DFT results

We ran GGA-PBEsol on AlBAs2 (space group Cm) (+1.5% biaxial strain in the (001) plane) and found that its volume is 19 A^3/atom.
We ran r²SCAN on orthorhombic Ga5NP3As (space group Imm2) and found that its volume is 19 A^3/atom.
When cubic WNb (space group Pm-3m) (pressurized to 4 GPa) is calculated with PET-OMat-S (machine-learned potential), the compression modulus is 244 GPa.
When wurtzite ZnTe (space group P63mc) is calculated with r²SCAN+D3(BJ) (remark: doubtful: it includes the strain energy of another functional's geometry), the ΔHf is -0.5 eV per atom. In the lab, ZnTe (F-43m) shows a formation enthalpy of -30 kcal/mol (298 K).
When zincblende aluminum arsenide (space group F-43m) (-1.5% isotropic strain within the (110) plane) is calculated with DFT-LDA, the calculated band gap is 1.3 eV. When unstrained AlAs (F-43m) is measured, the band gap is 2.16 eV (298 K).
When Si2P2O (space group Cmc21) (+1% biaxial strain in the (001) plane) is calculated with PBE+D4, the volume is 18 A^3/atom.
When orthorhombic Sc2GaN3 (space group Immm) is calculated with DFT-LDA, the calculated band gap is 0.8 eV.
We ran HSE on InGa3Al2P2As4 (space group P1) (P1 order with 43% unlike pairs) and found that its calculated band gap is 1.9 eV.
When Al2PAs (space group R3m) is calculated with PBE+D4, the average electron effective mass is 0.33 m0.
When 2H-tin(IV) sulfide (-0.8% isotropic strain within the (0001) plane) is calculated with PBE+D3(BJ), the volume is 22 A^3/atom.
We ran EAM (force field) on cubic Laves phase TiCo2 and found that its lowest Γ-point phonon frequency excluding acoustic modes (imaginary reported as negative) is 64.55 cm-1.
When hexagonal HfZr (space group P-6m2) (pressurized to 4.5 GPa) is calculated with MACE-MPA-0 (machine-learned potential) (remark: without LO-TO splitting), the top zone-centre optical mode is 108 cm-1.
We ran GGA-PBE on orthorhombic STO (space group Imma) (biaxially strained by -2.4% in the (001) plane, cell otherwise fixed) (remark: without LO-TO splitting) and found that its top zone-centre optical mode is 840 cm-1. In experiments on unstrained SrTiO3 (cubic perovskite, Pm-3m), the highest zone-centre phonon is 546 cm⁻¹ (earlier experimental reports).
We ran r²SCAN on orthorhombic Cd4Co6MoO16 (space group Fmm2) and found that its net magnetization is 0.0 Bohr magnetons per atom.
When RbF (space group F-43m) is calculated with GGA-PBE (remark: without LO-TO splitting), the top zone-centre optical mode is 171 cm-1. When RbF (Fm-3m) is measured, the highest zone-centre phonon is 156 cm⁻¹ (far-infrared reflection).
We ran r²SCAN on an atomically thin sheet of HfTaSSe3 (under an in-plane biaxial strain of +1.6%) and found that its work function φ is 5.0 eV.